DFT results

compound	space group	system	method	remark	result	measured
NbW2Mo	P2/m, No. 10	+2% biaxial strain in the (001) plane, other dimensions held	r2SCAN	-	nearest-neighbor distance averaged over all atoms 2.761 Å; distance from molybdenum to the closest atom in its first coordination shell 2.763 Å; longest Mo bond length in the first coordination shell 2.819 Å	-
WSnC2	P3m1	-	PBE	-	formation enthalpy 0.81 eV/atom	-
InOCl	Fddd, No. 70	-	SevenNet-0+D3(BJ) (machine-learned potential)	-	formation enthalpy -1.30 eV/atom	-
HfSSe	P3m1, No. 156	-	PBE+D3(BJ)	-	bulk modulus K 38 GPa	-
Ga2PSb	R3m, No. 160	at 8 GPa	PBEsol	-	N(E) within ~0.2 eV of E_F 0.040 states/eV per atom	-
CaSrRu2O6	Fm-3m, No. 225	-	BLYP	-	N(E) within ~0.2 eV of E_F 0.460 states/eV per atom; spin polarization near the Fermi level 4.42 %; maximum spin magnetic moment on a single atom 1.113 Bohr magnetons	-
GaAl3N4	Pm, No. 6	-1% uniaxial strain along [100]	PBE0@PBE	-	computed smallest valence-to-conduction band gap at the same k-point 5.374 eV	Al0.75Ga0.25N (alloy, wurtzite, P63mc): band gap = 5.25 eV (film, 300 K, deep-UV photoluminescence)
PdPt	R-3m, No. 166	on the lattice of PdNi	PBEsol	-	N(E) within ~0.2 eV of E_F 1.308 states/eV per atom; average Fermi velocity 4.766 10⁵ m/s	-
α-MoO3	Pnma, No. 62	+5.4% shear strain between [010] and [100]	rev-vdW-DF2	-	harmonic mean of the directional hole effective masses 1.662 m_e; strain energy per atom 4.524 meV/atom; shear stress σ_s 2.086 GPa	-
InGaAl2N4	Pm	-0.75% uniaxial strain along [100]	PBEsol	-	strain energy per atom 0.652 meV/atom; applied uniaxial stress (σ > 0 for tension) -2.227 GPa	-
InAlAsSb	R3m, No. 160	-	PBE	-	formation enthalpy -0.18 eV/atom	-
CdZn3Se2Te2	Pm, No. 6	-	LDA	-	computed smallest valence-to-conduction band gap at the same k-point 0.435 eV	-
CaBi2SnO6	R-3	+1.5% biaxial strain in the (0001) plane, other dimensions held	SCAN	doubtful	conduction-band effective mass 0.58 m_e	-
Zr4Si3Ge	P2/m, No. 10	-	PBE	-	N(E) within ~0.2 eV of E_F 0.416 states/eV per atom	-
WSeTe	P-6m2, No. 187	+1.5% biaxial strain in the (0001) plane, other dimensions held	rev-vdW-DF2	-	harmonic mean of the directional hole effective masses 0.620 m_e; strain energy per atom 6.122 meV/atom; mean biaxial stress (tension positive) 2.702 GPa	-
VNbC2	P-6m2, No. 187	-4.5% biaxial strain in the (0001) plane	PBE	-	ε_zz (z normal to the (0001) plane) 2.043 %	-
YSc3Al2N6	C2, No. 5	-2% biaxial strain in the (001) plane	r2SCAN	-	volume per atom 10.7 Å3/atom	-
SnSSe	-	sheet	PET-OMat-S (machine-learned potential)	-	formation enthalpy -0.36 eV/atom	-
InAlN2	Cm, No. 8	+1.6% biaxial strain in the (001) plane	PBEsol	-	harmonic mean of the directional hole effective masses 0.450 m_e; strain energy per atom 5.463 meV/atom; mean biaxial stress (tension positive) 4.198 GPa	-
β-tridymite SiO2	P63/mmc	-	PBEsol	-	volume per atom 17.4 Å3/atom	volume = 15.23 Å³/atom (diffraction)
La5N4Sb	C2/m, No. 12	-	PBEsol	-	volume per atom 21.9 Å3/atom	-
C	-	ultrathin sheet, -1% biaxial strain in its plane	r2SCAN	-	nearest-neighbor distance averaged over all atoms 1.404 Å; vertical height h between the lowest and highest atoms 0.000 Å; distance from carbon to the closest atom in its first coordination shell 1.404 Å; longest C bond length in the first coordination shell 1.404 Å	-
Co2TaNbO8	C2/m	-	PBE+U	-	maximum spin magnetic moment on a single atom 0.000 Bohr magnetons	-
GaAl2N3	P3m1	P3m1 order with 33% unlike pairs	PBEsol	-	crystallographic density D_x 4.258 g cm⁻³; nearest-neighbor distance averaged over all atoms 1.904 Å; a-axis lattice constant 3.136 Å; c-axis lattice parameter 15.18 Å	-